DFT results

3R-MoSSe (space group R3m) | PBE+D3(BJ) | volume 18.3 Å³ per atom
TbAl4 (space group #74), biaxially strained by -3% in the (001) plane | PBEsol | volume 17.6 Å³ per atom
indium monosulfide (space group #58) | PBEsol | volume 23.1 Å³ per atom [observed: volume 23.29 Å³/atom (diffraction)]
In2Ga3P5 (space group R3m) | PET-OMat-S+D3(BJ) (machine-learned potential) | volume 22.3 Å³ per atom
PdPtSe2 (space group #164) | PBE | energy of formation -0.18 eV per atom
CoNi2Si6 (space group #71), biaxially strained by -1% in the (001) plane | PBE | density of states within about 0.2 eV of the Fermi level 0.142 states/eV per atom
GeSn2ZnO4 (space group #44), 3 GPa | rev-vdW-DF2 | hole mass (harmonic mean over directions) 0.990 m_e
SnSi3Ge4 (space group #160), biaxially strained by -2.4% in the (10-10) plane | LDA | strain normal to the (10-10) plane 1.557 %
Sn3GeTe4 (space group Pm-3m) | PET-OMat-S (machine-learned potential) | volume 31.5 Å³ per atom
Ga4P3F3 (space group #5) | HSE06@PBE | calculated smallest direct gap 1.464 eV
ZnFe2S4 (space group #227) | PBE | largest spin moment on one atom 1.043 μB
Pb3SnTi2O9 (space group #25) | PBEsol | lowest optical phonon at the zone centre (negative if imaginary) 39.09 cm⁻¹
AlGa2P3 (space group I-4m2) | PBEsol (remark: without LO-TO splitting) | top optical phonon 445 cm⁻¹
RuAg (space group #166), using the CoAg cell parameters | PBE | mean distance to the nearest neighbour 2.713 Å | mean distance from the Ru site to its 12 nearest neighbours 2.743 Å
rutile-type manganese(II) fluoride, biaxially strained by +3.6% in the (001) plane, cell otherwise fixed | HSE03 (remark: not the ground state) | net moment 1.67 μB per atom
SnCdO2 (space group #36) | MACE-MPA-0 (machine-learned potential) (remark: doubtful: it includes the strain energy of another functional's geometry) | energy of formation -1.20 eV per atom
Sc2O3 (space group C2/m), on the lattice of In2O3 | MACE-MPA-0 (machine-learned potential) | highest zone-centre vibration of the computed cell 557.8 cm⁻¹
HfZrTi2O8 (space group #6), uniaxially strained by +1.5% along [010] | PBEsol | lattice constant a 6.187 Å | lattice constant b 3.908 Å | lattice constant c 9.211 Å | density 3.679 g/cm³ | mean distance to the nearest neighbour 1.898 Å | shortest distance from Ti to its first shell of neighbours 1.796 Å
Nb2CN (space group #74) | PBEsol | energy of formation -0.94 eV per atom
BaPbTi2O6 (space group P4/mmm) | PBEsol | density 7.208 g/cm³ | mean distance to the nearest neighbour 2.132 Å | lattice constant a 3.956 Å | lattice constant c 7.896 Å | mean distance from the Pb site to its 12 nearest neighbours 2.780 Å
boron nitride (space group #187), biaxially strained by +3% in the (0001) plane, cell otherwise fixed | r2SCAN+rVV10 | mean distance to the nearest neighbour 1.488 Å | shortest distance from N to its first shell of neighbours 1.488 Å | longest distance from N to its first shell of neighbours 1.488 Å
ThMnSe3 (space group #63) | PBEsol (remark: not the ground state) | net moment 0.96 μB per atom
PbTiS3 (space group #38) | MS2 | calculated smallest direct gap 1.281 eV
Ba6Ru2CoO12 (space group #8) | PBE+U | lattice constant a 17.26 Å | lattice constant b 5.764 Å | lattice constant c 7.245 Å | β of the conventional cell 113.4 °
Y3TaO7 (space group #63), biaxially strained by +2% in the (001) plane | mBJ | calculated smallest direct gap 4.728 eV
KScHf2O6 (space group I-42m) | PBEsol | volume 12.6 Å³ per atom
AlInPAs (space group #160) | LDA | mean electron mass 0.09 electron masses
Ga5PAs4 (space group #82) | PET-OMat-S (machine-learned potential) | energy of formation -0.35 eV per atom
A15 Zr3Au | LDA | volume 19.8 Å³ per atom [observed: volume 20.64 Å³/atom (diffraction)]
GeSi3O8 (space group #12) | PBE | mean electron mass 0.43 electron masses
W3ReS4Se4 (space group #156) | PBE+rVV10L | density of states within about 0.4 eV of the Fermi level 0.249 states/eV per atom
MoReS2Te2 (space group #44), biaxially strained by +1.5% in the (001) plane | PBE | volume 22.6 Å³ per atom